Simulation summary

DFT-PBEsol predicts that monoclinic Zn₂Cd₂OTe₃ in C2 has a formation energy of -0.5 eV/atom.

AFQMC predicts that indium phosphide has a volume per atom of 25 A^3/atom. In the lab, it shows a volume of 25.03 Å³/atom (diffraction).

DFT-PBEsol gives tetragonal Rb₂SrCdAs₂ in P4̄m2 (remark: without LO-TO splitting) a highest-frequency Γ mode without LO–TO splitting of 193 1/cm.

HISS predicts that monoclinic Cu₂HgSiSTe₂Se in Cm has a theoretical band gap of 1.3 eV.

DFT-r2SCAN gives monoclinic Pt₄Al₃Ge in Pm a bulk elastic modulus of 156 GPa.

DFT-r2SCAN predicts that orthorhombic KHg₂BSe₂S₂ in Pmn2₁ has a volume per atom of 24 A^3/atom.

GFN1-xTB (tight binding) gives trigonal ordered Sn₀.₁₂₅Ge₀.₇₅Si₀.₁₂₅ in P3m1 (remark: without LO-TO splitting) a highest-frequency Γ mode without LO–TO splitting of 312 1/cm.

DFT (LDA) predicts that cubic copper germanide in Pm3̄m has a volume per atom of 12 A^3/atom.

r²SCAN+SOC gives tetragonal CaIrGa₃ in I4mm (fixed CaIrSn₃ cell) (remark: doubtful: a control may not isolate what it is meant to, or may not be quite as described) a DOS near EF (about ±0.2 eV) of 0.461 states/eV per atom.

DFT-PBEsol gives Zn2Cd3SSe4 in Imm2 a volume per atom of 25 A^3/atom.

PET-MAD-S 1.6 (machine-learned potential) gives Ga5P4Sb in R3m (at 6 GPa) a lowest zone-center optical phonon frequency (negative if imaginary) of 40.26 1/cm.

optB88-vdW predicts that cubic Mg₃AuN in Pm3̄m has a volume per atom of 15 A^3/atom.

DFT (LDA) gives orthorhombic MoRuRhPt in Pmmm a theoretical band gap of 0.0 eV.

HSE06+D3(BJ) predicts that monoclinic SnHfNb₂S₈ in P2/m has a theoretical band gap of 0.0 eV.

MACE-MPA-0 (machine-learned potential) predicts that tetragonal GaGe₂Sb in I4̄2d has a modulus of rigidity (Hill average) of 14.41 GPa, a Young's modulus E in the Hill approximation of 39.20 GPa, a C11 of 54.98 GPa, a C12 of 40.67 GPa, a C13 of 41.15 GPa and a C33 of 65.65 GPa.

DFT-HSE06 gives monoclinic MgCuF₄ in P2₁/c a magnetization M of 0.2 μB/atom.

DFT-PBEsol predicts that VRu2Si in P4/mmm (remark: without LO-TO splitting) has a highest-frequency Γ mode without LO–TO splitting of 398 1/cm.

mBEEF gives rhombohedral LaCuPdIn in R3m a theoretical band gap of 0.0 eV.

DFT-PBEsol gives monoclinic Sr₄TiSnO₈ in C2/m a static relative permittivity of 27.

DFT-PBEsol predicts that rhombohedral PbSi₇ in R3 has a volume per atom of 20 A^3/atom.

DFT-PBEsol gives trigonal CsKZrF₆ in P312 a static relative permittivity of 6.

DFT (LDA) gives GaAl2As3 in C222 a polycrystalline longitudinal sound velocity of 5.534 km s⁻¹, a polycrystalline shear wave velocity of 3.124 km s⁻¹ and a Debye characteristic temperature from elastic data of 367.2 K.

DFT-HSE06 predicts that CdSiP2 in I-42d (+3.6% uniaxial strain along [110], other dimensions held) has a theoretical band gap of 1.9 eV. In experiments on unstrained CdSiP2 (chalcopyrite, I-42d), the band gap is 2.2 eV (0 K).

DFT-r2SCAN gives tetragonal Na₄Be₄As₃P in I4mm a formation energy of -0.5 eV/atom.

PET-MAD-S 1.6 (machine-learned potential) predicts that CsIF6 in R-3 has a modulus of rigidity (Hill average) of 8.67 GPa, a Young's modulus E in the Hill approximation of 21.51 GPa, a C11 of 32.74 GPa, a C12 of 8.29 GPa, a C13 of 2.61 GPa and a C33 of 32.07 GPa.

mBEEF predicts that orthorhombic Ir₃Mg in Cmmm has a DOS near EF (about ±0.2 eV) of 0.713 states/eV per atom and a mean carrier speed at the Fermi energy of 5.302 10⁵ m/s.

TPSS predicts that trigonal AlBN₂ in P3m1 (under 5 GPa) has a volume per atom of 8 A^3/atom.

r²SCAN+D4 gives tetragonal CuHg₂AlS₄ in I4̄ a formation energy of -0.6 eV/atom.

DFT-r2SCAN predicts that alpha-gallium oxide (uniaxially strained by +4.5% along [11̄00], zero transverse strain) (remark: without LO-TO splitting) has a highest-frequency Γ mode without LO–TO splitting of 664 1/cm. In experiments on Ga2O3 (corundum, R-3c), the highest zone-centre phonon is 686.7 cm⁻¹ (film, Raman scattering).

mBJ predicts that ScAl2N3 in I-4m2 (-1% uniaxial strain along [001]) has a theoretical minimum direct energy gap of 3.776 eV.

revM11 gives trigonal Cd₂Be₂STe₃ in P3m1 a theoretical minimum direct energy gap of 5.578 eV.

PET-MAD-S 1.6 (machine-learned potential) gives HfZrGe2O8 in I-4 a modulus of rigidity (Hill average) of 99.51 GPa, a Young's modulus E in the Hill approximation of 260.7 GPa, a C11 of 423.9 GPa, a C12 of 177.4 GPa, a C13 of 137.8 GPa and a C33 of 328.0 GPa.